Calculated properties

silicon carbide [Pbam]
functional: r2SCAN+rVV10
atomic volume: 10 Å^3/atom
experiment: SiC (R3m): volume = 10.36 Å³/atom (diffraction)

scheelite-type lutetium orthovanadate
functional: r2SCAN
atomic volume: 11 Å^3/atom
experiment: LuVO4 (I41/amd): volume = 12.80 Å³/atom (298 K, diffraction)

Ta3Sc6C6S2Br [P63/mmc]
functional: r2SCAN
atomic volume: 14 Å^3/atom

ThAl2CaO6 [Pmn21]
functional: PBE0
atomic volume: 10 Å^3/atom

Ga2O3 [Pnma]
functional: r2SCAN+rVV10
atomic volume: 10 Å^3/atom
experiment: Ga2O3 (C2/m): volume = 10.44 Å³/atom (273 K, diffraction)

TcW5As12 [P1]
functional: r2SCAN
atomic volume: 17 Å^3/atom

VTi2O5 [Cmcm]
functional: HSE06
atomic volume: 11 Å^3/atom

GeV2F12 [R-3]
functional: r2SCAN+U+rVV10
atomic volume: 12 Å^3/atom

PaBe4N4 [P4/nbm]
functional: r2SCAN
atomic volume: 9 Å^3/atom

Pb3TaF11 [Cmcm]
functional: r2SCAN+rVV10
atomic volume: 13 Å^3/atom

SrNaSbO4 [P21/c]
functional: r2SCAN
atomic volume: 14 Å^3/atom

Re2Mo3Ba3Cs2O20 [Cc]
functional: r2SCAN
atomic volume: 18 Å^3/atom

Pr3Si2B15 [Pmma]
functional: PBEsol
atomic volume: 11 Å^3/atom

Ag5Cu [C2/m]
functional: r2SCAN
atomic volume: 16 Å^3/atom

MnLi2C [P6/mmm]
functional: r2SCAN
atomic volume: 12 Å^3/atom

copper monotelluride [P-3m1], spin-restricted
functional: optB86b-vdW
atomic volume: 25 Å^3/atom
experiment: CuTe (Pmmn): volume = 22.45 Å³/atom (diffraction)

Zr16BaC12O8 [R-3m]
functional: r2SCAN
atomic volume: 15 Å^3/atom

ZnTiN2 [Pmc21]
functional: r2SCAN
atomic volume: 12 Å^3/atom

ReSb5O28S4 [P-1]
functional: r2SCAN
atomic volume: 13 Å^3/atom

Na3LuY2P6S18 [P21]
functional: r2SCAN+rVV10
atomic volume: 21 Å^3/atom

Sn5Pt6 [C2/c]
functional: PBEsol
atomic volume: 19 Å^3/atom

HgCuPd6RhRuSc10 [P4mm]
functional: r2SCAN
atomic volume: 18 Å^3/atom

Mg23ZnSb4As4N8 [Amm2]
functional: r2SCAN
atomic volume: 16 Å^3/atom

Ga3BN4 [Cm]
functional: r2SCAN
atomic volume: 10 Å^3/atom

GdLiK2H6 [Fm-3m]
functional: r2SCAN+rVV10
atomic volume: 16 Å^3/atom

Sc3Ti4ReN8 [Cm]
functional: r2SCAN
atomic volume: 10 Å^3/atom

Pt9UEr2 [P4/mmm]
functional: r2SCAN
atomic volume: 17 Å^3/atom

HgBa [Pm-3m]
functional: r2SCAN
atomic volume: 36 Å^3/atom

Rh2YAs [Pnma]
functional: r2SCAN+rVV10
atomic volume: 17 Å^3/atom

TiHf2GeO8 [I-4]
functional: r2SCAN+rVV10
atomic volume: 10 Å^3/atom

Ba8B12S7 [P4/mmm]
functional: r2SCAN+rVV10
atomic volume: 21 Å^3/atom

YBO3 [R-3c]
functional: r2SCAN+rVV10
atomic volume: 12 Å^3/atom
experiment: YBO3 (Cmcm): volume = 10.89 Å³/atom (diffraction)